DFT-PBEsol run on tetragonal AgBiS2 (space group P4/mmm, No. 123) finished: volume per atom = 21.4 A^3/atom; vs expt.: AgBiS2 (P-3m1): volume = 22.79 Å³/atom (diffraction)
DFT-PBEsol run on tetragonal Zr2W3N5 (space group I4/mmm, No. 139) finished: volume per atom = 10.7 A^3/atom